- corundum-type In2O3 in R-3c, -1% biaxial strain in the (0001) plane: PET-OMat-S+D3(BJ) (machine-learned potential) V/N 12.9 Å3/atom [observed: unstrained In2O3 (R-3c): volume 12.61 Å³/atom (diffraction)]
- CsLaFeTaO6 in F-43m, cubic: PET-OMat-S (machine-learned potential) V/N 13.5 Å3/atom
- Sn2GeSi3N8 in Pm, monoclinic, +2.4% uniaxial strain parallel to [001]: r2SCAN V/N 12.5 Å3/atom
- rock-salt CaSe in Fm-3m: r2SCAN V/N 26.2 Å3/atom
- KHgSb in P6_3/mmc, hexagonal: r2SCAN V/N 34.7 Å3/atom
- TaW2O8 in Amm2, +0.8% uniaxial strain along [010]: PBEsol V/N 11.7 Å3/atom
- Bi4NO4Br in C2/m, monoclinic, -3% uniaxial strain parallel to [010]: PET-OMat-S+D3(BJ) (machine-learned potential) V/N 17.8 Å3/atom
- HgZnTe2 in P3m1, trigonal: PET-OMat-S (machine-learned potential) V/N 33.2 Å3/atom
- Ga3PBiSb in Imm2: PET-OMat-S (machine-learned potential) V/N 27.8 Å3/atom
- K3As in Fm-3m: optB88-vdW V/N 32.5 Å3/atom [observed: K3As (P63/mmc): volume 36.99 Å³/atom (diffraction)]
- GeSi5 in P2/m, monoclinic, 1 GPa: Tersoff (force field) V/N 20.2 Å3/atom
- Ti3Ni3GeSi2 in P-62m, hexagonal, 12 GPa: CHGNet 0.3.0 (machine-learned potential) V/N 12.6 Å3/atom
- Ga6P4SbAs in Cm: PBEsol V/N 21.7 Å3/atom
- HgZn4S5 in R3m, rhombohedral, -1% uniaxial strain parallel to [1-100]: PBEsol V/N 20.3 Å3/atom
- rock-salt germanium carbide, +1.5% equibiaxial strain in (001): LDA V/N 10.4 Å3/atom
- 3C-silver: PBE V/N 17.8 Å3/atom [observed: volume 17.06 Å³/atom (diffraction)]